Ca$_{4}$MnS$_{5}$ (space group P4/nmm, no. 129) was studied in r2SCAN, where its mean atomic volume equals 23.0 Å³/atom.
K$_{2}$PbO$_{3}$ (potassium plumbate) (space group P6$_{3}$/mcm, no. 193) was studied in r2SCAN, where its ΔE$_{f}$ equals -1.40 eV per atom.
Ce2PdIn8 (space group P4/mmm) was studied in PBE, where its largest site-resolved magnetic moment equals 0.76 Bohr magnetons, its net magnetization equals 0.00 T, its magnitude of the spin polarisation of the Fermi-level density of states equals 0.0 % and its energy advantage of parallel spin alignment over the best alternative arrangement equals -2 meV per magnetic atom.
Cs$_{2}$CrVCl$_{6}$ (space group P4$_{2}$/mcm, no. 132) was studied in r2SCAN+U, where its ΔE$_{f}$ equals -1.81 eV per atom.
NiMnO$_{2}$(OH)$_{2}$ (space group P2$_{1}$/c, no. 14) was studied in r2SCAN, where its ρ equals 4.95 g/cm3, its ΔE vs. competing phases equals 26 meV atom⁻¹ and its cohesive energy of the solid equals 4.45 eV per atom.
In experiments on CeHg2 (P6/mmm), the volume is 24.96 Å³/atom (diffraction). CeHg$_{2}$ (space group P6/mmm, no. 191) was studied in PBE, where its mean atomic volume equals 25.4 Å³/atom.
BaBe$_{2}$Si$_{2}$O$_{7}$ (space group C2, no. 5) was studied in HSE06, where its calculated E$_{g}$^dir equals 7.94 eV.
Within r2SCAN, Mg$_{2}$TcO$_{4}$ (space group Imma, no. 74) is found to have a net magnetization of 0.43 μB per atom.
Within r2SCAN+rVV10, AgIBr (space group Cmce, no. 64) is found to have a ΔE$_{f}$ of -0.27 eV per atom.
Fe2NiBe3 (space group R-3m) was studied in r2SCAN, where its ρ equals 5.85 g/cm3, its ΔE vs. competing phases equals 71 meV atom⁻¹, its cohesive energy of the solid equals 4.43 eV per atom and its D(E$_{F}$) equals 0.51 per eV per atom.
In the lab, Mn2TiO4 (phase not stated) shows a formation enthalpy of -1753.1 kJ/mol (298 K). Within r2SCAN+U, Mn$_{2}$TiO$_{4}$ (manganese orthotitanate) (space group Fddd, no. 70) is found to have a ΔE$_{f}$ of -2.46 eV per atom.
Within an optimally tuned hybrid (PBE-based), monoclinic indium tantalate is found to have an optimally tuned α$_{SR}$ of 23.9 % and a ⟨r²⟩ − ⟨r⟩² of the Wannier function used for tuning of 1.05 Å².